Simulation summary

According to PBEsol, monoclinic V₂KBr₅Cl (Cm, #8) has a net magnetization of 0.6 μB/atom.
At the PBEsol level, Cu3O2F2 (P21/c) (remark: doubtful: two programs disagree under PBEsol) shows a net magnetization of 0.1 μB/atom.
At the r²SCAN level, the rhombohedral Al₂Co₂Ti (112̄0) surface (R3m, #160) (8.2 Å thick film) (remark: doubtful: the cells may differ in a second way, such as a distortion that only some of them made, so their differences needn't come from the stated change) shows a net magnetization of 0.4 μB/atom.
According to r²SCAN, a slab model of the (101) surface of Fe₈N (around 8 angstroms thick, outermost iron swapped out for manganese) has a net magnetization of 2.4 μB/atom.
According to HSE06, the cubic CrNaCs₂F₆ (110) surface (Fm3̄m, #225) (9.2 Å thick film) has a net magnetization of 0.3 μB/atom.
According to r²SCAN, a (10-10) film of WTi2O6 (about 13 Å thick (on the ordered crystal's own axes), with V for the outermost Ti) has a net magnetization of 0.3 μB/atom.
According to PBEsol, tetragonal Fe₃Mn (P4/mmm, #123) has a net magnetization of 1.8 μB/atom.
According to r²SCAN, Ti4Nb4Mo4CoCu3 (P-43m) has a net magnetization of 0.1 μB/atom.
According to HSE06, the orthorhombic Ru₂GdB₂ (010) surface (Fddd, #70) (8.9 Å thick film) has a net magnetization of 1.4 μB/atom.
According to r²SCAN, the cubic ReTl₂Cl₆ (111) surface (Fm3̄m, #225) (11.2 Å thick film) (remark: not the ground state) has a net magnetization of 0.3 μB/atom.
According to PBEsol, the (10-11) surface of Rh2Ni3 (R-3m) (8.9 Å film) has a net magnetization of 0.6 μB/atom.
According to HSE06, the (100) surface of MnFe2Pt (I4/mmm) (7.2 Å film) (remark: not the ground state) has a net magnetization of 2.7 μB/atom.
At the N12 level, the (001) surface of tetragonal GdNbO₄ (gadolinium niobate) (I4₁/a, #88) (11.0 Å thick film) shows a net magnetization of 1.2 μB/atom.
At the PBEsol level, the hexagonal Co₅Fe (101̄0) surface (P6̄2m, #189) (3.7 Å thick film) shows a net magnetization of 2.0 μB/atom.
At the PBEsol level, the tetragonal Ni₅Pt₂ (101) surface (I4/mmm, #139) (7.9 Å thick film) shows a net magnetization of 0.6 μB/atom.
At the HSE06 level, rhombohedral CrLaAs₂ (R3̄m, #166) shows a net magnetization of 0.7 μB/atom.
According to PBEsol, hexagonal AlCuCe (P6̄2m, #189) has a net magnetization of 0.2 μB/atom.
At the LDA (VWN) level, L12 Pt₃Mn (Pm3̄m, #221) shows a net magnetization of 1.0 μB/atom. In the lab, it shows a saturation moment per atom of 1.03 μB (Cu3Au type, 77 K).
At the r²SCAN level, the (100) surface of Li3UO4 (I4/mmm) (4.4 Å film) shows a net magnetization of 0.1 μB/atom.
At the PBEsol level, the orthorhombic NiIr₂ (001) surface (Pnma, #62) (3.9 Å thick film) shows a net magnetization of 0.4 μB/atom.
At the r²SCAN level, Rh3CoRu4 (P2/m) shows a net magnetization of 0.3 μB/atom.
At the HSE06 level, a slab model of the (112̄0) surface of Ni₂Pt₇ (~7 Å thick ({211} of the parent cubic lattice), outermost Pt replaced by Pd) shows a net magnetization of 0.6 μB/atom.
At the HSEsol level, D019 GaFe₃ shows a net magnetization of 2.0 μB/atom.
According to PBEsol, the (11-20) surface of Co2AgAl (P-6m2) (6.7 Å film) has a net magnetization of 0.5 μB/atom.
According to PBEsol, the trigonal CoSrSeO₆ (112̄0) surface (P312, #149) (7.3 Å thick film) has a net magnetization of 0.2 μB/atom.
At the PBEsol+SOC level, GdSi (Pnma) shows a net magnetization of 3.6 μB/atom. In experiments on GdSi (Pnma), the saturation moment per atom is 3.65 μB (single crystal, in a saturating field, 4.2 K, pulsed-field magnetization up to 40 T).
At the HSE06 level, tetragonal Pt₆CrV (P4/mmm, #123) shows a net magnetization of 0.5 μB/atom.
According to PBEsol, a slab model of the (110) surface of Co₂Ir₃W (thickness t ≈ 8 Å (ordered-cell indices), Ni substitution at the outermost Co sites) has a net magnetization of 0.3 μB/atom.
According to PBEsol, Ca2NiO4 (Fd-3m) has a net magnetization of 0.6 μB/atom.
At the r²SCAN level, RbTiSe2 (C2/c) shows a net magnetization of 0.2 μB/atom.
According to rVV10, a two-dimensional crystal of monoclinic Bi₂NiF₈ (C2/m, #12) (1-layer) (remark: not the ground state) has a net magnetization of 0.2 μB/atom.
At the HSE12s level, the rhombohedral AuPt₂Fe (112̄0) surface (R3̄m, #166) (6.9 Å thick film) shows a net magnetization of 1.0 μB/atom.